{"formula": "S2 Se1 Zn3", "sg": "P63mc, #186", "case": "under 2 GPa pressure", "xc": "MN15-L", "theoretical bandgap [eV]": 2.6}
{"formula": "4H-SnS2", "sg": "P63mc", "experimental value": "band gap 2.22 eV (4-layer polytype, optical absorption)", "xc": "DD-r2SCANH", "theoretical bandgap [eV]": 2.5}
{"formula": "SiO2", "sg": "Cc", "case": "+1.5% biaxial strain in the (001) plane, other dimensions held", "experimental value": "unstrained SiO2 (quartz, P3121): band gap 9.0 eV (approximate)", "xc": "HSE06", "theoretical bandgap [eV]": 7.3}
{"formula": "silver aluminum gallium selenide Ag2AlGaSe4", "sg": "I-4, #82", "case": "+1.6% (001) biaxial strain, out-of-plane dimension fixed", "xc": "HSE06@PBE", "theoretical bandgap [eV]": 1.7}
{"formula": "cadmium zinc selenide CdZn4Se5", "sg": "I4/mmm, #139", "case": "using the PbZn4Se5 cell parameters", "experimental value": "Cd0.2Zn0.8Se (alloy, zincblende, F-43m): band gap 2.37 eV (film, 300 K, spectroscopic ellipsometry)", "xc": "LDA", "theoretical bandgap [eV]": 0.0}
{"formula": "S", "sg": "C2/m", "case": "at 8 GPa", "experimental value": "S (Fddd) at ambient pressure: band gap 2.6 eV (300 K)", "xc": "HSE06+D3(BJ)", "theoretical bandgap [eV]": 0.0}
{"formula": "C20H8Cl4N2", "sg": "P21/c, #14", "case": "under 3 GPa pressure", "xc": "HSE06+D3(BJ)", "theoretical bandgap [eV]": 0.8}
{"formula": "Co-Ag-Al compound Co2Ag3Al3", "sg": "P4/mmm, #123", "case": "under 2.5 GPa pressure", "xc": "vdW-DF-cx", "theoretical bandgap [eV]": 0.0}